Crystal & Symmetry & Method & Remark & Bulk modulus B$_0$ [GPa] & measured \\
\hline
Rb3TaS2Se2 & Fmm2 & r²SCAN & - & 16 & - \\
Li & Im-3m & AM05 & - & 13 & bulk modulus = 11.6 GPa (isothermal) \\
KTe$_2$Tl & I4/mcm & PET-OMat-S (machine-learned potential) & - & 15 & - \\
Co$_5$MoPt$_6$ & Immm & GGA-PBEsol & - & 258 & - \\
Cd3Zn3Te4Se2 & Cm & GGA-PBEsol & - & 48 & - \\
CaRuO3 & P6322 & HSEsol & - & 127 & - \\
AgHf$_6$Sb$_2$ & P-62m & SevenNet-l3i5 (machine-learned potential) & - & 116 & - \\
scheelite-type zirconium germanate & - & MACE-MPA-0 (machine-learned potential) & - & 206 & bulk modulus = 238 GPa (high-pressure angle-dispersive powder X-ray diffraction) \\
BiCs$_4$Na$_4$Sb$_3$Tl$_4$ & R3m & PET-MAD-S 1.6 (machine-learned potential) & - & 14 & - \\
Hf$_2$NbSb & P4/mmm & MACE-MPA-0 (machine-learned potential) & - & 129 & - \\
Sr2ScO3F & P4/nmm & SevenNet-0 (machine-learned potential) & - & 91 & - \\
AsSc$_3$Se$_2$ & C2/m & GGA-PBEsol & - & 90 & - \\
BNb$_4$Si & P4/mcc & MACE-MPA-0 (machine-learned potential) & - & 212 & - \\
BaLiSe$_3$Y & P2$_1$/m & PET-OMAD-S (machine-learned potential) & - & 41 & - \\
Ge$_2$SSe & Pmn2$_1$ & rev-vdW-DF2 & - & 30 & - \\
AsFe$_4$O$_{11}$P & P1 & SevenNet-l3i5 (machine-learned potential) & not the ground state & 107 & - \\
Au$_2$C$_3$Se$_3$ & P-1 & PET-OMAD-S (machine-learned potential) & - & 21 & - \\
La$_8$S$_3$Sb$_5$ & R-3m & MACE-MPA-0 (machine-learned potential) & - & 57 & - \\
Zr-Cr-Fe-Pt compound Zr8Cr2FePt & C222, No. 21 & MACE-MPA-0 (machine-learned potential) & - & 104 & - \\
BiNY$_2$ & P4/nmm & GGA-PBEsol & - & 77 & - \\
ZnAg & Fd-3m & GGA-PBEsol & - & 110 & - \\
Br$_6$MgRbSb & P312 & GGA-PBEsol & - & 13 & - \\
In2AlNAs2 & I-4m2 & GGA-PBEsol & - & 79 & - \\
NbSiY & I4/mmm & PET-OMat-S (machine-learned potential) & - & 102 & - \\
Zr4CoPd & P4/mcc & PET-OMat-S (machine-learned potential) & - & 115 & - \\
FeNi$_2$Rh & I4/mmm & PET-OMat-S (machine-learned potential) & - & 161 & - \\
Ta6VC7 & R-3m & MACE-MPA-0 (machine-learned potential) & - & 359 & - \\
Ag$_3$As$_2$K$_3$ & R-3m & r²SCAN & - & 27 & - \\
CuIr$_4$Ni$_3$ & Fmm2 & PET-OMat-S (machine-learned potential) & - & 249 & - \\
AsBa$_2$PRu$_2$ & Imma & GGA-PBEsol & - & 34 & - \\
GaHf$_2$Nb & P4/mmm & GGA-PBEsol & - & 130 & - \\
Al$_6$RhZn$_2$ & P-62m & GGA-PBEsol & - & 95 & - \\